In3GaN2As2 in No. 8 by DFT-PBEsol (remark: without LO-TO splitting) → highest zone-center phonon 531 cm⁻¹
Au5Ni in No. 123, in the Pt5Ni lattice by hybrid DFT (HSE06) (remark: without LO-TO splitting) → highest zone-center phonon 266 cm⁻¹
Zn2Sn2AsBiSb2 in C2 by DFT-PBEsol (remark: without LO-TO splitting) → highest zone-center phonon 231 cm⁻¹
OsO4 in No. 121, at 8 GPa by DFT (LDA) (remark: without LO-TO splitting) → highest zone-center phonon 1023 cm⁻¹
AgNCO in No. 11, -4.5% axial strain along [100] at fixed cross-section by rVV10 (remark: without LO-TO splitting) → highest zone-center phonon 2167 cm⁻¹; vs experiment: unstrained AgNCO (P21/m): highest zone-centre phonon = 2152 cm⁻¹ (powder, FT-IR absorption)
Sn3GeS2Se6 in No. 156, biaxially strained by +0.8% in the (0001) plane by r²SCAN+D3(BJ) (remark: without LO-TO splitting) → highest zone-center phonon 327 cm⁻¹
ZnSe, +2.25% axial strain along [110] at fixed cross-section by DFT (r2SCAN) (remark: without LO-TO splitting) → highest zone-center phonon 199 cm⁻¹; vs experiment: unstrained ZnSe (zinc blende, F-43m): highest zone-centre phonon = 205 cm⁻¹ (powder, 300 K, Raman scattering)
InAl4P5 in R3m, at 4.5 GPa by GFN1-xTB (tight binding) (remark: without LO-TO splitting) → highest zone-center phonon 445 cm⁻¹
TaNbP2 in No. 25 by DFT (r2SCAN) (remark: without LO-TO splitting) → highest zone-center phonon 403 cm⁻¹
rhombohedral Sb in R-3m by DFT (r2SCAN) (remark: without LO-TO splitting) → highest zone-center phonon 158 cm⁻¹; vs experiment: highest zone-centre phonon = 155.8 cm⁻¹ (single crystal, 7 K, femtosecond pump-probe reflectivity)
Ba2ZnH6 in P-3m1, +1.2% biaxial strain in the (0001) plane by DFT-PBEsol (remark: without LO-TO splitting) → highest zone-center phonon 1184 cm⁻¹
CdO in No. 223 by DFT (LDA) (remark: without LO-TO splitting) → highest zone-center phonon 565 cm⁻¹; vs experiment: CdO (rocksalt, Fm-3m): highest zone-centre phonon = 262 cm⁻¹ (infrared measurements)
RuSn in No. 194 by DFT (r2SCAN) (remark: without LO-TO splitting) → highest zone-center phonon 193 cm⁻¹
Ru4GeSi3 in No. 146 by DFT (r2SCAN) (remark: without LO-TO splitting) → highest zone-center phonon 436 cm⁻¹
SnSi5C6 in No. 156, biaxially strained by -1.6% in the (0001) plane by DFT-PBEsol (remark: without LO-TO splitting) → highest zone-center phonon 938 cm⁻¹
BaSrCa2P2O in No. 107, -0.5% [001] uniaxial strain by MACE-MPA-0 (machine-learned potential) (remark: without LO-TO splitting) → highest zone-center phonon 376 cm⁻¹
IrAg5 in Cmmm by DFT (r2SCAN) (remark: without LO-TO splitting) → highest zone-center phonon 179 cm⁻¹
Zr3PtPd2Al3 in No. 189 by DFT-PBEsol (remark: without LO-TO splitting) → highest zone-center phonon 332 cm⁻¹
TaNiSi in No. 216, at 20 GPa by vdW-DF3-opt1 (remark: without LO-TO splitting) → highest zone-center phonon 356 cm⁻¹
LuSH in No. 194 by DFT (r2SCAN) (remark: without LO-TO splitting) → highest zone-center phonon 1262 cm⁻¹
Hg2Zn3SSe4 in R3m by DFT (r2SCAN) (remark: without LO-TO splitting) → highest zone-center phonon 311 cm⁻¹
TiIrCoGe in No. 119, +1% [001] uniaxial strain by PET-OMat-S (machine-learned potential) (remark: without LO-TO splitting) → highest zone-center phonon 276 cm⁻¹
Ta3Sc2Zn in No. 123 by PET-OMat-S (machine-learned potential) (remark: without LO-TO splitting) → highest zone-center phonon 194 cm⁻¹
TaNbAl4 in No. 216 by PET-MAD-S 1.6 (machine-learned potential) (remark: without LO-TO splitting) → highest zone-center phonon 579 cm⁻¹
HfZrCdAg in No. 99 by PET-MAD-S 1.6 (machine-learned potential) (remark: doubtful: it relaxed to a cell whose proportions differ from the given one's by over 8%; without LO-TO splitting) → highest zone-center phonon 169 cm⁻¹
V2GaC in P63/mmc, +2.4% uniaxial strain along [11-20] by DFT (r2SCAN) (remark: without LO-TO splitting) → highest zone-center phonon 703 cm⁻¹
antiperovskite Mn3CuN by DFT-PBEsol (remark: not the ground state; without LO-TO splitting) → highest zone-center phonon 670 cm⁻¹
Na2CrOCl5 in Cm by PET-OMat-S (machine-learned potential) (remark: without LO-TO splitting) → highest zone-center phonon 833 cm⁻¹
TiRu2Ni in No. 123 by MACE-MPA-0 (machine-learned potential) (remark: without LO-TO splitting) → highest zone-center phonon 205 cm⁻¹
SrCa4Mg in No. 123 by GAM (remark: without LO-TO splitting) → highest zone-center phonon 215 cm⁻¹
hcp Ni in P63/mmc by ADP (force field) (remark: without LO-TO splitting) → highest zone-center phonon 325 cm⁻¹
InAlO2 in No. 33 by SevenNet-0 (machine-learned potential) (remark: without LO-TO splitting) → highest zone-center phonon 855 cm⁻¹